DFT results

Q: What does DFT (PBEsol) give for NiMg$_{2}$O$_{3}$ (P$\bar{3}$m1)?
A: The mean electron effective mass is 1.39 m_e.

Q: What does r2SCAN-L give for ZrHf$_{2}$N$_{2}$ (R3m) (P = 10 GPa)?
A: The volume is 13.5 Å³/atom.

Q: What does MS0 give for CdGeTeO$_{6}$ (P$\bar{3}$1c) (remark: doubtful)?
A: The hole mass (harmonic mean over directions) is 1.095 m_e.

Q: What does DFT (PBEsol) give for Sn$_{3}$SeTe$_{2}$ (I4/mmm)?
A: The density is 6.460 g/cm³, the mean distance to the nearest neighbour is 3.030 Å, the lattice constant a is 4.378 Å, the lattice constant c is 18.52 Å and the mean distance from the Sn site to its 6 nearest neighbours is 3.094 Å.

Task: estimate the PET-OMat-S (machine-learned potential) result for PtGe (P6$_{3}$/mmc).
Answer: volume 17.7 Å³/atom
Measurements on PtGe (Pnma) find a volume of 16.14 Å³/atom (diffraction).

Q: What does r2SCAN meta-GGA give for NdKSe$_{2}$ (R$\bar{3}$m) (remark: not the ground state; doubtful: the cell isn't fully relaxed)?
A: The net magnetic moment is 0.75 μB/atom.

Task: estimate the MACE-MPA-0 (machine-learned potential) result for Ga$_{2}$Co (Fddd).
Answer: formation energy -0.27 eV/atom

Q: What does MACE-MPA-0 (machine-learned potential) give for ZnLi$_{2}$Br$_{2}$I$_{2}$ (P1) (uniaxial strain ∥ [010]: +1%)?
A: The energy relative to the unstrained cell is 0.111 meV/atom and the uniaxial stress, positive in tension is 0.109 GPa.